Computed values

formula, space group, case, measured, theory, remark, result
Ta₂O₅, "Pmmn, no. 59", -, "Ta2O5 (β): formation enthalpy = -489 kcal/mol (powder, 298.15 K, combustion bomb calorimetry)", DFT-LDA, doubtful: it includes the strain energy of another functional's geometry, heat of formation -3.14 eV atom⁻¹
La4Mn3CoSi4, Pmm2, -, -, DFT (PBEsol), -, crystallographic density Dx 6.334 g/cm^3; mean nearest-neighbor separation 2.566 angstrom; lattice parameter along the a axis 4.046 angstrom; lattice parameter b 8.101 angstrom; unit-cell edge length c 7.133 angstrom; average distance from the Co site to its 4 nearest neighbors 2.321 angstrom
SrBiO₂Br, "Cmcm, no. 63", -, -, HSE06 hybrid DFT, -, calculated direct band gap 4.582 eV
K₄SnTe₄, "P4̄3m, no. 215", -, -, DFT (PBE), -, "isotropic Poisson ratio (VRH) 0.316; longitudinal sound speed in the polycrystalline material 2.453 km s⁻¹; speed of sound (shear waves, polycrystal) 1.273 km s⁻¹; Debye temperature from elastic constants 121.2 K"
BaCl₂, "P6̄2m, no. 189", -3% uniaxial strain along [0001], -, DFT (PBEsol), -, minimum optical phonon frequency ω_min at the Γ point (imaginary modes negative) 49.36 1/cm; mean electronic dielectric constant ε∞ 3.424
La₂TiFeO₆, "P4/mmm, no. 123", at 5 GPa, -, DFT (PBEsol), -, calculated energy gap 0.00 eV
W₂MoReS₈, "P3m1, no. 156", +1.5% shear strain between [1-100] and [0001], -, DFT-LDA, -, N(E) within ~0.4 eV of EF 0.293 states/eV per atom
SrFeRu₂O₆, "Fm3̄m, no. 225", -, -, PBEsol+U, doubtful, N(E) within ~0.2 eV of EF 1.716 states/eV per atom
Cs₃RbFe₂O₅, "C2/c, no. 15", -, -, PBE+U, -, heat of formation -1.66 eV atom⁻¹
B₂AlN₃, "Imm2, no. 44", -, -, GW (G0W0 from PBE), -, calculated energy gap 4.52 eV
Co₃Au₃Sn₂, "Amm2, no. 38", -, -, MACE-MPA-0 (machine-learned potential), without LO-TO splitting, highest Γ-point phonon frequency 215 1/cm
alpha-Sn, "Fd3̄m, no. 227", -, "Debye temperature = 210 K (gray, calorimetric, low-temperature limit); Sn (I41/amd): Vickers hardness = 7 kgf/mm² (microhardness), longitudinal speed of sound = 3320 m/s, or 3.32 km/s (298 K, rolled), transverse speed of sound = 1.67 km/s (298 K)", GFN1-xTB (tight binding), -, "HV (empirical estimate) 2.661 GPa; longitudinal sound speed in the polycrystalline material 3.791 km s⁻¹; speed of sound (shear waves, polycrystal) 1.755 km s⁻¹; Debye temperature from elastic constants 180.9 K"
Cu₂CoSnSe₄, "C2, no. 5", -, -, DFT (PBE), -, maximum atom-resolved spin moment 2.036 Bohr magnetons
Ga2AlP3, I-4m2, -0.5% uniaxial strain along [100], -, GFN1-xTB (tight binding), -, strain-induced change in total energy 0.172 meV per atom; σ_uniaxial (tensile > 0) -0.512 GPa
Na₂Zn₂CS, "P4mm, no. 99", on the lattice of Na2Mn2CS, -, DFT (PBEsol), -, N(E) within ~0.2 eV of EF 0.108 states/eV per atom
greenockite (CdS), -, -, volume = 25.12 Å³/atom (diffraction), r2SCAN meta-GGA, -, V/N 25.4 Å^3/atom